Simulation summary

formula  space group  method  volume [Å³ per atom]  measured
β-HgS  F-43m  r²SCAN  26  volume 25.05 Å³/atom (diffraction)